Simulation summary

PBE predicts that gallium nitride (GaN) (remark: without LO-TO splitting) has a maximum zone-center phonon frequency (no LO-TO splitting) of 654 cm⁻¹. Experimentally, GaN (P63mc) has a highest zone-centre phonon of 692 cm⁻¹ (300 K, inelastic x-ray scattering).

PBE predicts that HfWSiPd (Pmmm) (at the lattice parameters of HfWSiGe) (remark: without LO-TO splitting) has a maximum zone-center phonon frequency (no LO-TO splitting) of 295 cm⁻¹.

PBE gives Ga₄NP₃ (P4̄m2) (strained +2.25% in shear between [100] and [001]) (remark: without LO-TO splitting) a maximum zone-center phonon frequency (no LO-TO splitting) of 455 cm⁻¹.

rigid-ion Morse (force field) gives Mg₂ZrTiO₆ (P4/mmm) (remark: without LO-TO splitting) a maximum zone-center phonon frequency (no LO-TO splitting) of 1056 cm⁻¹.